Crystal; Space group; observed; Method; Enthalpy of formation [eV atom⁻¹]
SnIrMgCa; Cmc2_1; -; r²SCAN; -0.59
Cu5Pt6W; Cmmm; -; r²SCAN; -0.21
PuSrBr4; R-3m; -; r2SCAN+rVV10; -2.10
CuMnHf4; P4/mmm; -; r²SCAN; -0.07
Sr2GdOsO6; P21/c; -; r²SCAN; -2.70
TaTiSe4; C2/m; -; r2SCAN+rVV10; -1.12
ZrY2Rb2S6; C2/m; -; r2SCAN+rVV10; -2.09
RbKThBr6; P-31c; -; r2SCAN+rVV10; -1.97
Ca2SrGe6; P6/mmm; -; r²SCAN; -0.42
C36H42O2; P-1; -; r2SCAN+rVV10; -0.13
C7H7N5; P2_1/c; -; r2SCAN+rVV10; -0.02
Cu3PtPd4; Immm; -; r²SCAN; -0.06
ZnAu2Zr; Fm-3m; -; r²SCAN; -0.51
Fe3Al; P63/mmc; Fe3Al (Fm-3m): formation enthalpy -78 kJ/mol (assessed experimental data); r²SCAN; -0.14
C13H15NO5; P-1; -; r2SCAN+rVV10; -0.21
CuPuAsF; P4/nmm; -; r²SCAN; -1.90
Zn10Pd2Mg; Fmmm; -; r²SCAN; -0.19
CuSrF4; I4_1/a; -; r2SCAN+U; -3.01
PuRhBaS3; Cmcm; -; r²SCAN; -1.76
RhNi6Fe5; Cmmm; -; r²SCAN; -0.11
RuNb4Ta5; P4/mmm; -; r²SCAN; -0.11
SrRb2Cl4; Pbam; -; r2SCAN+rVV10; -2.56
AlMgH5; C222_1; -; r²SCAN; -0.14
Sr2CaAmO6; P21/c; -; r²SCAN; -2.88
Pt5Pd2Fe5; C2/m; -; r²SCAN; -0.23
CsPO2F2; Pnma; -; r²SCAN; -2.72
BaAc2H8; Immm; -; r²SCAN; -0.67
ZnPd3Mg4; P4/mmm; -; r²SCAN; -0.57
Ga5Zn3Ca4; Pm; -; r²SCAN; -0.52
AuYLa; Amm2; -; r²SCAN; -0.62
Mn6Si2B; P-62m; -; r²SCAN; -0.31
MoTlNaCl6; P-31c; -; r2SCAN+U+rVV10; -1.31